Calculated properties

We ran DFT-PBEsol on LiCoNbSe4 (lithium cobalt niobium selenide) (R3m, rhombohedral) and found that its magnetization M is 0.00 μB per atom. We ran r2SCAN+rVV10 on Na2LiAlF6 (sodium lithium aluminum fluoride) (Pna21, orthorhombic) and found that its average volume per atom is 11.2 A^3/atom. In the lab, Na2LiAlF6 (P21/c) shows a volume of 10.65 Å³/atom (diffraction). We ran DFT-PBEsol on BaLa2BeO5 (barium lanthanum beryllium oxide) (I4/mcm, tetragonal) and found that its heat of formation is -3.15 eV/atom. When NaDyTi2O6 (Pmn21) is calculated with DFT (r2SCAN), the heat of formation is -3.33 eV/atom. When KMn2AuP2 (potassium manganese gold phosphide) (I4mm, tetragonal) is calculated with hybrid DFT (HSE06), the calculated band gap is 1.24 eV. We ran DFT (r2SCAN) on niobium dioxide (NbO2) (P21/c, monoclinic) and found that its heat of formation is -2.79 eV/atom. As measured, NbO2 (I41/a) has a formation enthalpy of -190 kcal/mol (298 K). We ran DFT (r2SCAN) on cesium dichloroiodide (CsICl2) (R-3m, rhombohedral) and found that its ε∞ (r2SCAN) is 3.36. When TaRe2Al (Fm-3m) is calculated with DFT (r2SCAN), the heat of formation is -0.29 eV/atom.